DFT results

1. Hf3SnO8 (space group P1): r2SCAN, at 300 K with vibrations r2SCAN volume at 300 K including vibrational effects 11.75 Å³ per atom
2. LiEuSn (space group Pnma): r2SCAN, at 300 K with vibrations r2SCAN volume at 300 K including vibrational effects 26.85 Å³ per atom
3. PrAlO3 (space group R-3c): r2SCAN, at 300 K with vibrations r2SCAN volume at 300 K including vibrational effects 10.88 Å³ per atom [experiment: volume = 10.78 Å³/atom (diffraction)]
4. TiN: r2SCAN, at 300 K with vibrations r2SCAN volume at 300 K including vibrational effects 9.58 Å³ per atom [experiment: volume = 9.49 Å³/atom (diffraction)]